First-principles data

PBEsol predicts that Ag$_4$Al$_3$ (C2/m) has a mean density of states in a window of roughly ±0.2 eV centred on E$_F$ of 0.294 states/eV per atom. PBEsol gives the (0 1 0) surface plane of HgGeSe (P2$_1$/m) (9.9-Å-thick slab) a conduction band minimum below the vacuum level of 4.3 eV. r²SCAN predicts that Ge replacing Si in WRu$_3$Si$_2$ (P4/mmm) (25% Ge substitution) has a length of lattice vector a of 2.882 Å, a unit-cell parameter c of 9.597 Å, an average bond length at the dopant site (8 nearest neighbors) of 2.527 Å and a ΔV$_{atom}$/V$_{atom}$ of 1.572 %. r²SCAN gives ScIn$_2$AlN$_4$ (P2/m) a length of lattice vector a of 5.482 Å, a unit-cell parameter b of 3.176 Å and a unit-cell parameter c of 5.487 Å. HSE06 gives Ti3TaNb2GeSi2 (Amm2) a calculated energy band gap of 0.0 eV. PBEsol predicts that LaBi$_2$Sb$_2$ (Cmcm) has a length of lattice vector a of 4.480 Å, a unit-cell parameter b of 27.45 Å, a unit-cell parameter c of 4.737 Å, a crystal density of 9.128 g/cm³, a mean nearest-neighbor separation of 3.258 Å and a smallest interatomic separation of 3.226 Å. r²SCAN predicts that Ge replacing Ga (4-fold site) in CaCoGa$_4$ (Cmcm) (12.5% Ge substitution) has a length of lattice vector a of 4.062 Å, a unit-cell parameter b of 15.59 Å, a unit-cell parameter c of 6.460 Å, an average bond length at the dopant site (4 nearest neighbors) of 2.430 Å and a ΔV$_{atom}$/V$_{atom}$ of -0.353 %. PBEsol predicts that a film with its surfaces parallel to the (10$\bar{1}$0) planes of SmCd$_2$ (approximately 9 Å thick) has a work function Φ of 4.1 eV. PBE0 gives In$_5$Al$_3$As$_8$ (R3m) a calculated maximum gap around the Fermi energy of 1.681 eV and a calculated energy of the lowest unoccupied state relative to the highest occupied state of 1.681 eV. PBEsol predicts that I replacing Te (site 2 of 6) in CsSiTe$_3$ (Cc) (1 out of 24) has a net μ$_{spin}$ per cell of 1 μ_B and a maximum site-projected spin moment of 0.197 μ_B. GW (G₀W₀@r²SCAN) gives ZnWN$_2$ (P6$_3$/mmc) a calculated energy band gap of 0.7 eV. MS-PBEl gives the (010) surface of Hg3S2Te (Cc) (6.5 Å film) (remark: doubtful: it includes the strain energy of another functional's geometry) a surface energy σ of 0.1 J/m^2. HSE12s gives a neutral Al vacancy defect (site 5 of 5) in Ag$_3$Al$_5$ (P1) (32-atom host supercell) a mean density of states in a window of roughly ±0.4 eV centred on E$_F$ of 0.295 states/eV per atom. r²SCAN+D4 gives Al$_5$AsSb$_4$ (I$\bar{4}$) a calculated maximum gap around the Fermi energy of 1.525 eV and a calculated energy of the lowest unoccupied state relative to the highest occupied state of 1.525 eV. HSE06 gives Br replacing Te (site 3 of 3) in a sheet of HfZr$_2$Se$_3$Te$_3$ (1 out of 9) a work function Φ of 4.8 eV. HSE06 predicts that a (100) film of Zr2Co2Sn (about 11 Å thick (on the ordered crystal's own axes), with Mn for the outermost Co) has a calculated energy band gap of 0.0 eV. PBEsol predicts that YAgSnTe$_3$ (P2$_1$/m) has a direction-averaged hole mass m$_h$ (harmonic mean) of 0.368 mₑ, a Voigt–Reuss–Hill shear modulus of 19.99 GPa, a Young's modulus (Voigt–Reuss–Hill average) of 52.08 GPa, a Voigt-Reuss-Hill Poisson ratio ν$_{VRH}$ of 0.303 and a v$_L$ (polycrystal) of 3.259 km/s. r²SCAN+SOC predicts that Cd replacing W in WP$_2$ (C2/m) (1 out of 12) has a mean density of states in a window of roughly ±0.4 eV centred on E$_F$ of 0.296 states/eV per atom. r²SCAN predicts that Si substituting for Sb (next to 1 Al, 1 Ga and 2 In) in InGaAlSb3 (Cm) (1 in 18) has a length of lattice vector a of 14.66 Å, a unit-cell parameter b of 4.408 Å, a unit-cell parameter c of 6.279 Å, an average bond length at the dopant site (4 nearest neighbors) of 2.515 Å and a ΔV$_{atom}$/V$_{atom}$ of -1.462 %. r²SCAN gives the (0 0 1) surface plane of MgPd$_2$ (Pnma) (16.2-Å-thick slab) a work function Φ of 4.1 eV. PBEsol predicts that ZrTiSn (I4/mmm) has a mean density of states in a window of roughly ±0.2 eV centred on E$_F$ of 1.029 states/eV per atom, a spin polarization near the Fermi level of -7.85 %, a Voigt–Reuss–Hill shear modulus of 47.62 GPa, a Young's modulus (Voigt–Reuss–Hill average) of 125.8 GPa, a second-order elastic constant C$_{11}$ of 139.9 GPa and a second-order elastic constant C$_{12}$ of 109.8 GPa. MS-PBEl gives L21 MnFe$_2$Si a mean density of states in a window of roughly ±0.4 eV centred on E$_F$ of 0.719 states/eV per atom, a spin polarization near the Fermi level of 98.28 % and a maximum site-projected spin moment of 2.591 μ_B. HSE06 predicts that CoNi$_2$Sn$_4$ (C2/m) (remark: doubtful: it includes the strain energy of another functional's geometry) has a ΔE$_f$ of -0.1 eV per atom. r²SCAN+rVV10 gives CdHg2SeO6 (P-1) a volume per atom of 15 Å^3/atom. As measured, CdHg2SeO6 (P-1) has a volume of 15.30 Å³/atom (diffraction). SevenNet-0 (machine-learned potential) gives Ca$_2$MgTe$_2$S (Immm) a volume per atom of 28 Å^3/atom. HSE06 gives the (1 0 0) surface plane of MgBeZn$_2$O$_4$ (I$\bar{4}$2m) (11.0-Å-thick slab) a VBM depth below vacuum of 7.1 eV. HSE03 gives a (100) film of PdAgF4 (about 11 Å thick ({110} on the underlying tetragonal axes), with Cl for the outermost F) a calculated energy band gap of 0.0 eV. PET-OMat-S+D3(BJ) (machine-learned potential) gives Sb substituting for S (site 3 of 7) in Cd4HgZn2S7 (Cm) (1 in 21) a substitution energy of 2.6 eV. HSE06 gives Hf substituting for Ta in TaRhCo4 (F-43m) (1 in 4) (remark: doubtful: the cells may be in different spin or electronic states, so their differences needn't come from the stated change) a mean density of states in a window of roughly ±0.4 eV centred on E$_F$ of 0.473 states/eV per atom, a spin polarization near the Fermi level of -22.28 %, a net μ$_{spin}$ per cell of 30.56 μ_B and a maximum site-projected spin moment of 2.114 μ_B. HSE06 gives the (1 1 0) surface plane of Ag$_3$Cu$_7$ (P4/mmm) (4.0-Å-thick slab) a work function Φ of 4.4 eV. r²SCAN+rVV10 predicts that SrPdAu$_4$ (P$\bar{6}$m2) (remark: doubtful) has a mean density of states in a window of roughly ±0.4 eV centred on E$_F$ of 0.247 states/eV per atom. AM05 gives PtNi$_2$B (Cmcm) a mean density of states in a window of roughly ±0.4 eV centred on E$_F$ of 0.709 states/eV per atom.